Computed values

When V (Im-3m) is measured, the work function is 4.3 eV. At the GGA-PBEsol level, the (10-11) surface of V (space group Im-3m) (10.2 Å film) shows a workfunction of 4.88 eV.

According to r²SCAN, the Fe2 Sc1 V1 (110) surface (space group P4/mmm, #123) (6.2 Å thick film) (remark: doubtful) has a workfunction of 4.01 eV.

According to HISS, the Ag2 Al3 Cu7 (010) surface (space group Imm2, #44) (16.6 Å thick film) has a workfunction of 4.39 eV.

According to GGA-PBEsol, the Ge2 Ir1 Ti2 (101) surface (space group P4/mnc, #128) (9.6 Å thick film) has a workfunction of 4.59 eV.

At the HSE level, the (010) surface of TiIr (space group Cmcm) (8.2 Å film) shows a workfunction of 4.50 eV.

According to GGA-PBEsol, the O4 Ti1 V1 (110) surface (space group I4_1md, #109) (11.4 Å thick film) has a workfunction of 5.48 eV.

At the optB88-vdW level, the ordered RuGe0.5Sn0.5 (110) surface (space group P4/mmm, #123) (4.4 Å thick film) shows a workfunction of 4.84 eV.

At the GGA-PBEsol level, the (110) surface of MgGa (space group Cmcm) (11.0 Å film) shows a workfunction of 3.51 eV.

At the N12 level, the (111) surface of Y6Al2C (space group Fm-3m) (22.1 Å film) shows a workfunction of 3.33 eV.

At the r²SCAN level, the Eu1 Fe2 P2 (101) surface (space group I4/mmm, #139) (7.1 Å thick film) shows a workfunction of 4.42 eV.

At the HSE level, the B3 C1 V3 (001) surface (space group Cmcm, #63) (5.9 Å thick film) shows a workfunction of 4.58 eV.

At the r²SCAN level, the Mg1 Mo1 Ti2 (110) surface (space group P4/mmm, #123) (6.8 Å thick film) shows a workfunction of 4.23 eV.

According to r2SCAN+rVV10+SOC, the Au1 Cu1 Ge2 La1 (100) surface (space group I-4m2, #119) (4.3 Å thick film) has a workfunction of 4.08 eV.

At the r²SCAN level, a (001)-oriented slab of Au1 Si1 Y1 (approximately 12 Å thick, indexed in the ordered unit cell, with La on the outermost Y sites) shows a workfunction of 2.48 eV.

At the GGA-PBEsol level, the Au8 Ga2 Mg1 (001) surface (space group C2/m, #12) (12.4 Å thick film) shows a workfunction of 4.69 eV.

According to r²SCAN, the ordered PdGe0.5Si0.5 (110) surface (space group P4mm, #99) (4.8 Å thick film) has a workfunction of 4.73 eV.